{"compound": "In₅GaN₆", "space_group": "Pmm2", "method": "optB88-vdW", "remark": "doubtful: it includes the strain energy of another functional's geometry", "formation energy from the elements [eV atom⁻¹]": -0.22}
{"compound": "4H-SiC", "system": "-1.6% biaxial strain in the (11-20) plane", "method": "PET-OMAD-S (machine-learned potential)", "cell volume per atom [Å3/atom]": 10.1, "measured": "unstrained SiC (R3m): volume 10.35 Å³/atom (diffraction)"}